Simulation summary

crystal & symmetry & functional & result & experiment \\
\hline
Pb2MgTeO6 & R-3 & r²SCAN & electron DOS mass 0.63 m₀; lightest principal electron mass 0.55 m₀; electron effective mass in the heaviest direction 0.69 m₀; vertical energy gap from the conduction band edge to the next band up 3.93 eV; hole density-of-states effective mass 4.64 m₀; m_h* along the lightest direction 0.96 m₀ & - \\
Cs3Li3Sb2 & #166 & r²SCAN & formation energy from the elements -0.63 eV/atom & - \\
KHgBr & #129 & HSE & volume 51.4 Å³ per atom & - \\
β-Mg3As2 & #164 & HSE & calculated band-gap energy 1.54 eV & Mg3As2 (cubic, Ia-3): band gap = 2.6 eV \\
spinel Y2CdSe4 & - & r²SCAN & r2SCAN electronic dielectric constant 6.40 & - \\
CsAgBrCl & #129 & HSE & calculated band-gap energy 3.16 eV & - \\
LaAlSnS4 & #4 & r²SCAN & formation energy from the elements -1.47 eV/atom & - \\
Tm2S3 & Pnma & r²SCAN & volume 20.6 Å³ per atom & Tm2S3 (R-3c): volume = 24.11 Å³/atom (diffraction) \\
Ac2Zr3O9 & #51 & r²SCAN, of the electrons alone, at long wavelengths & optical refractive index 2.084; birefringence Δn 0.021 & - \\
LaTh & #227 & r²SCAN+rVV10 & volume 32.9 Å³ per atom & - \\
Ba2YPaO6 & R-3 & r²SCAN & magnetic moment per atom 0.00 Bohr magnetons per atom & - \\
Cu3TaSe3S & #160 & GGA-PBE & formation energy from the elements -0.55 eV/atom & - \\
BaTh2C6 & #12 & vdW-DF3-opt2 & formation energy from the elements -0.16 eV/atom & - \\
ilmenite-type AgSbO3 & - & HSE & calculated lowest direct bandgap 1.83 eV & AgSbO3 (Fd-3m): band gap = 2.3 eV (powder, spectroscopic ellipsometry) \\
TiNb2Ge2 & #26 & r²SCAN & calculated density 7.65 g/cc; signed distance to the hull of all other phases (positive above) 13 meV atom⁻¹; cohesive energy (E_coh) 5.66 eV/atom; electronic density of states at the Fermi level N(E_F) 0.29 per eV per atom & - \\
MgCdSn2O6 & R3 & HSE & formation energy from the elements -1.78 eV/atom & - \\
RbAg(IO3)4 & #1 & at 0 K, r²SCAN & maximum clamped Pockels coefficient r^S 18.42 pm/V; largest product of refractive index cubed and clamped Pockels coefficient 165.0 pm/V; clamped (n³r/ε)_max with ε along the field 18.66 pm/V & - \\
PbSnI4 & #10 & r²SCAN & electron DOS mass 0.44 m₀; lightest principal electron mass 0.28 m₀; electron effective mass in the heaviest direction 1.37 m₀; vertical energy gap from the conduction band edge to the next band up 0.73 eV; hole density-of-states effective mass 1.40 m₀; m_h* along the lightest direction 0.72 m₀ & - \\
GaAlW2O8 & #8 & HSE & calculated band-gap energy 2.24 eV & - \\
Ca2Sn5Sb & #123 & r²SCAN, for the best-conducting or the mean polarisation & energy ħω_pl of the lowest plasma resonance (highest-conductivity or mean polarisation) 13.61 eV & - \\
Mg2ZnTeO6 & #2 & PBE0 & magnetic moment per atom 0.00 Bohr magnetons per atom & - \\
Bi2OTe2 & #166 & r²SCAN with spin-orbit coupling & E_inv (r2SCAN, negative for inverted bands) 0.08 eV & - \\
Na2Ba2UO2S4 & P-1 & r²SCAN+rVV10 & formation energy from the elements -2.34 eV/atom & - \\
Zr5Ti9S28 & #12 & r²SCAN+rVV10 & volume 20.7 Å³ per atom & - \\
Bi3Se2S2Cl & #12 & r²SCAN's bands fitted to HSE06's (with spin-orbit coupling) & electronic band gap used (HSE06 hybrid functional, spin-orbit effects included) 0.44 eV & - \\
Y5Se7 & #12 & r²SCAN & minimum plasma frequency over polarization directions 0.90 eV; flat-surface solar absorptance 76 %; plasmonic figure of merit −ε′/ε″ at 633 nm 0.00; reflectance (633 nm) 17 %; luminous transmittance in daylight (10 nm film) 85 %; ΔR between polarizations at 633 nm 6 points & - \\
CaNiGeN & #129 & phonons alone in r²SCAN, at 300 K & electron mean free path λ at room temperature (r2SCAN) 9.1 nm & - \\
Cs2PdCl6 & #139 & r²SCAN+rVV10 & formation energy from the elements -1.42 eV/atom & - \\
ScTaS4 & #5 & r²SCAN & volume 22.5 Å³ per atom & - \\
Cd2SiTe4 & #82 & at 0 K, r²SCAN+rVV10 & maximum clamped Pockels coefficient r^S 6.09 pm/V; constant-strain EO figure of merit n³r in the most favorable direction 151.8 pm/V; maximum clamped EO figure of merit n³r/ε_r (ε_r in the field direction) 13.41 pm/V & - \\
Li2IBr & #33 & r²SCAN+rVV10, for one domain at 0 K & abs(d_33) 17.0 pC/N & - \\
Pd6Sb2As & #189 & r²SCAN & formation energy from the elements -0.39 eV/atom & - \\